First-principles data

Calculations on hexagonal BN (No. 194) (+2% biaxial strain in the (0001) plane, other dimensions held) with rVV10 (remark: without LO-TO splitting) yield a top optical phonon of 1221 cm-1. In experiments on unstrained BN (hexagonal, P63/mmc), the highest zone-centre phonon is 1370 cm⁻¹ (Lorentz oscillator parameters from literature infrared data).

Calculations on V2W5N7 (Amm2) with DFT (PBE) yield a lattice constant a of 2.822 Å, a lattice constant b of 2.852 Å, a lattice constant c of 34.40 Å, a density of 13.42 g/cm³, a mean distance to the nearest neighbour of 2.152 Å and a shortest distance from V to its first shell of neighbours of 2.137 Å.

Calculations on TlSe-type InTlS2 (No. 140) with AM05 yield a calculated band gap of 0.85 eV. Measurements on InTlS2 (C2/c) find a band gap of 2.2 eV (indirect).

With MACE-MPA-0 (machine-learned potential), we obtain for tetragonal NiMgPCl (No. 119) a volume of 18.3 Å³/atom.

Calculations on tetragonal ordered Hf0.25Ti0.75O2 (No. 115) with GW (G₀W₀@PBEsol) yield a calculated smallest direct gap of 3.899 eV.

Calculations on orthorhombic GaZn2AgS4 (No. 31) (on the lattice of AgCd2GaS4) with HSE06@PBE yield a calculated band gap of 2.28 eV.

With WC, we obtain for orthorhombic Hf7Sr (No. 25) (+2.25% biaxial strain in the (001) plane) a density of states within about 0.2 eV of the Fermi level of 0.890 states/eV per atom.

Calculations on trigonal ordered GaAs0.5Sb0.5 (No. 156) with WC yield a volume of 25.6 Å³/atom.

Calculations on orthorhombic Ta2ZrHfO8 (No. 21) with CHGNet 0.3.0 (machine-learned potential) (remark: without LO-TO splitting) yield a top optical phonon of 508 cm-1.

Calculations on cubic PbSbO3 (No. 221) with SCAN yield a volume of 14.3 Å³/atom.

Calculations on CoPt2NiSi4 (Pm) (-2% biaxial strain in the (010) plane) with r2SCAN meta-GGA yield a calculated band gap of 0.00 eV.

With DFT (PBE), we obtain for rhombohedral ZrYSe2 (No. 166) (at 6 GPa) a lattice constant a of 3.911 Å, a lattice constant c of 19.01 Å, a density of 6.689 g/cm³, a mean distance to the nearest neighbour of 2.740 Å and a mean distance from the Se site to its 6 nearest neighbours of 2.759 Å.

With PBE0@PBE, we obtain for LiInO2 (Pna21) (at 4 GPa) a calculated smallest direct gap of 3.790 eV.

With CHGNet 0.3.0 (machine-learned potential), we obtain for trigonal CeSrO3 (No. 156) (+2.4% biaxial strain in the (0001) plane) an energy relative to the unstrained cell of 10.85 meV/atom and a mean in-plane stress, positive in tension of 4.332 GPa.

With MACE-MPA-0 (machine-learned potential), we obtain for BeSeO4 (I-4) a volume of 13.6 Å³/atom.

With DFT (PBEsol), we obtain for tetragonal Fe2Sr3O5Br2 (No. 139) a density of states within about 0.4 eV of the Fermi level of 0.308 states/eV per atom, a spin polarisation near the Fermi level of -23.80 % and a largest spin moment on one atom of 3.017 μB. As measured, it has an ordered moment of 4.07 μB (for Fe, 2 K, neutron powder diffraction).

Calculations on rhombohedral ordered SnTe1.5Se0.5 (No. 166) with SevenNet-l3i5 (machine-learned potential) yield an elastic constant C44 of 5.95 GPa, a Poisson's ratio (Hill average) of 0.333, a longitudinal speed of sound in a polycrystal of 2.290 km/s, a transverse speed of sound in a polycrystal of 1.145 km/s and an elastic Debye temperature of 118.3 K.

With r2SCAN meta-GGA, we obtain for tetragonal BiLi2SbO6 (No. 83) a mean electron mass of 0.31 m_e.

With SCAN, we obtain for trigonal HgCd3S2Se2 (No. 156) (remark: doubtful: it includes the strain energy of another functional's geometry) an energy of formation of -0.61 eV/atom.

Calculations on a 2D sheet of GeBi2Te4 with DFT-LDA yield an ionization energy of 5.37 eV.

Calculations on NbSe2 (P-3m1) (on the lattice of NbS2) with PBE+D3(BJ) (remark: without LO-TO splitting) yield a top optical phonon of 332 cm-1.

Calculations on Y2CH2 (I-4m2) with SCAN yield a calculated band gap of 0.57 eV.

With r2SCAN meta-GGA, we obtain for Zr5CrN6 (Pmmm) (on the lattice of Zr5TiN6) a density of states within about 0.4 eV of the Fermi level of 0.302 states/eV per atom, a spin polarisation near the Fermi level of 9.69 % and a largest spin moment on one atom of 2.968 μB.

With DFT (PBE), we obtain for cubic BiSn (No. 221) a density of 9.142 g/cm³, a mean distance to the nearest neighbour of 3.381 Å, a lattice constant a of 3.904 Å and a shortest distance from Bi to another atom of 3.381 Å.

With AM05, we obtain for LaSnScTiO6 (F-43m) (on the lattice of LaSnAlTiO6) a calculated band gap of 2.15 eV.

With r2SCAN+D3(BJ), we obtain for trigonal AlB2N2P (No. 156) a density of 3.283 g/cm³, a mean distance to the nearest neighbour of 1.716 Å, a lattice constant a of 2.583 Å, a lattice constant c of 9.420 Å and a mean distance from the Al site to its first shell of neighbours of 1.975 Å.

Calculations on rhombohedral TaBiBa2O6 with DFT (PBEsol) yield an energy of formation of -2.59 eV/atom.

Calculations on orthorhombic ZrSrO3 (No. 62) (+1.5% uniaxial strain along [010], other dimensions held) with rigid-ion Morse (force field) yield an energy relative to the unstrained cell of 2.945 meV/atom and a uniaxial stress, positive in tension of 4.397 GPa.

Calculations on tetragonal ordered Sn0.125Si0.875 (No. 121) with DFT-LDA yield a calculated smallest direct gap of 0.529 eV.

With DFT (PBEsol), we obtain for SnSi5 (Imm2) a longest distance from Sn to its first shell of neighbours of 2.590 Å.

Calculations on cinnabar-type CdTe (P3121) with DFT (PBE) yield a lattice constant a of 4.604 Å, a lattice constant c of 10.44 Å, a density of 6.241 g/cm³, a mean distance to the nearest neighbour of 2.883 Å, a shortest distance from Te to its first shell of neighbours of 2.883 Å and a longest distance from Te to its first shell of neighbours of 2.888 Å. When CdTe (F-43m) is measured, the density is 5.849 g/cm³.

Calculations on cubic perovskite SnSrO3 (on the lattice of BaSnO3) with DFT-LDA yield a mean distance to the nearest neighbour of 2.215 Å and a mean distance from the Sr site to its 12 nearest neighbours of 2.893 Å.